Simulation summary

- Ta₅WRu₄(110) (P4/mmm, No. 123), 4.5-Å-thick slab: DFT (r2SCAN) density of states within about 0.2 eV of the Fermi level 0.844 states/eV per atom
- Li₅CuO₄ (P1̄, No. 2): PBEsol+U+D3(BJ) hole mass (harmonic mean over directions) 3.164 m_e
- SrPtIn(101̄0) (P6̄2m, No. 189), 13.1-Å-thick slab: SOGGA (remark: doubtful: it includes the strain energy of another functional's geometry) surface energy 0.90 J/m2
- ordered In₀.₇₅Ga₀.₂₅Se (Cm, No. 8), 2D sheet, 1-layer slab: r2SCAN+rVV10 (remark: doubtful) hole mass (harmonic mean over directions) 5.462 m_e
- ordered Mg₀.₆₂₅Cd₀.₃₇₅S (P4̄, No. 81), Au substituting for Cd (site 1 of 2), site fraction 1/6: hybrid DFT (HSE06) calculated widest gap near the Fermi level 2.338 eV, calculated gap between filled and empty levels 0.000 eV, net spin moment of the cell 1 μB, largest spin moment on one atom 0.275 μB
- NaTl₂AlF₆ (Fm3̄m, No. 225): DFT (PBEsol) volume 14.3 Å³/atom
- Mn₂FeInN (P4/mmm, No. 123): DFT (r2SCAN) lattice constant a 4.118 Å, lattice constant c 3.803 Å
- Ba₂Cu₃O₅ (Immm, No. 71): DFT (PBEsol) volume 13.5 Å³/atom
- Y₂NiGe₃ (P6/mmm, No. 191), Fe substituting for Ni, site fraction 1/4: DFT (r2SCAN) lattice constant a 8.183 Å, lattice constant c 4.081 Å, mean distance from the doped site to its 3 nearest neighbours 2.282 Å, change in volume per atom 0.674 %
- K₂LiScCl₆ (I4/m, No. 87), Tl substituting for K, site fraction 1/10: DFT (r2SCAN) calculated widest gap near the Fermi level 4.263 eV, calculated gap between filled and empty levels 4.263 eV
- Sb2AsSe2 (C2/m): rev-vdW-DF2 volume 26.2 Å³/atom
- Ga₃NPSb(010) (Cm, No. 8), 5.6-Å-thick slab: DFT (r2SCAN) mean distance to the nearest neighbour 2.113 Å, distance between the film's outermost nuclei 4.777 Å, shortest distance between two atoms 1.861 Å
- Y₅ZrSb₆ (C2/m, No. 12), neutral Y vacancy (site 2 of 3), supercell of 36 atoms: hybrid DFT (HSE06) density of states within about 0.4 eV of the Fermi level 0.164 states/eV per atom
- V₆W (P1̄, No. 2): DFT (r2SCAN) volume 13.7 Å³/atom
- lacunar spinel V₄GaSe₈ (F4̄3m, No. 216): DFT (PBEsol) volume 19.5 Å³/atom [measured: volume 20.02 Å³/atom (diffraction)]
- Ta4SnC2P, (11-20) film, about 8 Å thick (on the ordered crystal's own axes): HSE03 calculated band gap 0.00 eV
- Ti2AlC MAX phase (P63/mmc): vdW-DF density of states within about 0.4 eV of the Fermi level 0.409 states/eV per atom
- FePd2O6, sheet: DFT (r2SCAN) work function 7.22 eV
- LuGe2TaO8 (I-4), neutral Ge vacancy (site 2 of 2), 24-atom cell: mTASK net spin moment of the cell 4 μB, largest spin moment on one atom 0.763 μB
- NpOs2Si2 (I4/mmm), (100) surface, 6.2 Å film: PBEsol+SOC surface energy 2.65 J/m2
- Ta8Sn (I4/mmm), (110) surface, 20.8 Å film: HSE12s work function 5.02 eV
- Np₂Se₅(001) (P4₂/nmc, No. 137), 5.2-Å-thick slab: rVV10 (remark: doubtful: it includes the strain energy of another functional's geometry) surface energy 0.49 J/m2
- HfPtSi₂ (Pmn2₁, No. 31): DFT (r2SCAN) calculated band gap 0.00 eV
- Ga3Al3P4As2 (Cm), neutral Ga-on-As antisite (site 2 of 2), 36-atom cell, from the pure elements: TM (remark: doubtful: it includes the strain energy of another functional's geometry) formation energy 2.84 eV